Calculations on MgAg2PbS4 (P-42m) with mBEEF yield a formation enthalpy of -0.51 eV atom⁻¹.
Calculations on Ca3GeS4 (Pmm2) with DFT-PBEsol yield a harmonic average of the effective mass of holes over crystal directions of 0.529 mₑ, a Hill shear modulus of 37.33 GPa, a VRH-averaged elastic modulus E of 92.60 GPa, a Voigt-Reuss-Hill Poisson ratio ν_VRH of 0.240 and a polycrystalline longitudinal sound velocity of 5.980 km s⁻¹.
Calculations on tetragonal PbAgTeF (P4/nmm, tetragonal) with DFT-PBEsol yield a min. optical phonon freq. at Γ (imag. as negative) of 37.56 1/cm, an average ε_∞ of 12.18 and a long-wavelength refractive index n_∞ averaged over polarisation directions of 3.489.
With DFT-HSE06, we obtain for AlB2-type HfB2 (P6/mmm) (+1% uniaxial strain along [1-100]) a calculated band-gap energy of 0.00 eV. Experiment gives unstrained HfB2 (P6/mmm) a band gap of 0 eV (a metal, no gap).
Calculations on 2H-MoTe2 (P63/mmc, hexagonal) (uniaxial strain ε = +1% along [11-20]) with r²SCAN+rVV10 yield a min. optical phonon freq. at Γ (imag. as negative) of 23.28 1/cm, a directionally averaged lattice thermal conductivity κ_L at 300 K of 18.54 W/m-K, a lattice thermal conductivity κ_⊥ (normal to c) at 300 K of 26.65 W/m-K and a lattice thermal conductivity (κ_xx + κ_yy + κ_zz)/3 at 300 K with one isotope per element of 19.85 W/m-K. As measured, unstrained MoTe2 (P63/mmc) has a thermal conductivity of 19 W/(m K) (single crystal, in the basal plane, 300 K, beam-offset TDTR).
Calculations on tetragonal ZnRbP (P4/nmm, tetragonal) with PET-OMat-S (machine-learned potential) yield a Hill shear modulus of 16.24 GPa, a VRH-averaged elastic modulus E of 39.61 GPa, a stiffness matrix element C11 of 61.23 GPa, a stiffness matrix element C12 of 17.28 GPa, a stiffness matrix element C13 of 14.11 GPa and a stiffness matrix element C33 of 23.22 GPa.
With DFT-PBEsol, we obtain for rhombohedral AlGa2In (R-3m, rhombohedral) a formation enthalpy of 0.07 eV atom⁻¹.
With r²SCAN+rVV10, we obtain for orthorhombic CuNb4 (Fmmm, orthorhombic) a V/N of 16.7 Å³/atom.
With DFT-r2SCAN, we obtain for hexagonal Ti3Ta3Ge2Si (P-62m, hexagonal) a density of 9.896 g/cm³, a mean nearest-neighbour distance of 2.588 Å, a cell length a of 6.812 Å, a cell length c of 3.590 Å and an average nearest-neighbor distance at the 11-coordinate Ta site of 2.882 Å.
With HSE06+D3, we obtain for trigonal Bi2STeBr2 (P3m1, trigonal) a V/N of 33.1 Å³/atom.
With DFT-HSE06, we obtain for monoclinic Cu2Ca2Ge2C (C2/m, monoclinic) a density of states within about 0.2 eV of the Fermi energy of 0.369 states/eV per atom.
Calculations on tetragonal Si5C3Ge2 (I-4m2, tetragonal) with PET-OMat-S (machine-learned potential) yield a min. optical phonon freq. at Γ (imag. as negative) of 62.62 1/cm.
Calculations on Ta2W3Ti2 (R-3m) with PET-MAD-S 1.6 (machine-learned potential) yield a formation enthalpy of -0.06 eV atom⁻¹.
With DFT (LDA), we obtain for SnTe2 (R-3m) (on the lattice of TiTe2) a min. optical phonon freq. at Γ (imag. as negative) of 83.50 1/cm.
With DFT-PBEsol, we obtain for rhombohedral Al5In2Sb7 (R3m, rhombohedral) a min. optical phonon freq. at Γ (imag. as negative) of 24.28 1/cm.
Calculations on monoclinic Co10NbTi (C2/m, monoclinic) with DFT-r2SCAN (remark: doubtful) yield a magnetic moment of 1.13 μB per atom.